Simulation summary

Q: What does r²SCAN give for cubic triniobium tin (external pressure of 3 GPa)?
A: The density of states within about 0.2 eV of the Fermi level is 1.375 states/eV per atom.

Task: estimate the GGA-PBE result for Sc₄Ru₂InAl in #47.
Answer: volume 18.9 Å³ per atom

Task: estimate the WC result for cubic perovskite BTO (remark: doubtful).
Answer: hole mass (harmonic mean over directions) 1.098 m_e

Task: estimate the r²SCAN result for Hf₂VC₃ in #10.
Answer: lattice constant a 5.491 Å, lattice constant b 3.185 Å, lattice constant c 7.767 Å, density 10.86 g/cm³, mean distance to the nearest neighbour 2.217 Å and β of the conventional cell 90.18 °

Q: What does GGA-PBE give for wurtzite gallium nitride (+1% (0001) biaxial strain)?
A: The strain normal to the (0001) plane is -0.438 %.

In experiments on CdF2 (Fm-3m), the shear modulus is 33 GPa, the C11 is 184 GPa (fluorite, single crystal, 295 K), the C12 is 66.74 GPa and the C44 is 21.75 GPa.
Q: What does GGA-PBEsol give for fluorite cadmium fluoride?
A: The shear modulus (Hill average) is 29.56 GPa, the Young's modulus (Hill average) is 81.26 GPa, the elastic constant C11 is 180.5 GPa, the elastic constant C12 is 71.62 GPa and the elastic constant C44 is 19.16 GPa.

Task: estimate the PBE+D3(BJ) result for WMoSe₃Te in #156.
Answer: lattice constant a 3.334 Å, lattice constant c 12.98 Å, density 8.567 g/cm³ and mean distance to the nearest neighbour 2.567 Å

In the lab, NiWO4 (P2/c) shows a volume of 10.65 Å³/atom (diffraction).
Task: estimate the optB88-vdW result for nickel tungstate (NiWO₄) in #65 (magnetic moments reversed on every other (001) plane).
Answer: volume 10.7 Å³ per atom

Task: estimate the LDA result for Al₄As₃P in #215.
Answer: formation energy -0.53 eV per atom

Q: What does PET-MAD-S 1.6 (machine-learned potential) give for YScIn2N4 in Cm (-1% biaxial strain in the (100) plane)?
A: The volume is 12.6 Å³ per atom.

Task: estimate the PBE+D3(BJ) result for Sn₄S₃Se₂Te₃ in #6 ([010] axis strained uniaxially by -1.2%).
Answer: lattice constant a 6.681 Å, lattice constant b 3.814 Å, lattice constant c 12.45 Å, density 5.818 g/cm³, mean distance to the nearest neighbour 2.733 Å and shortest distance from Te to its first shell of neighbours 2.900 Å

Q: What does CHGNet 0.3.0 (machine-learned potential) give for Ge₆S₅Se in #12?
A: The volume is 20.9 Å³ per atom.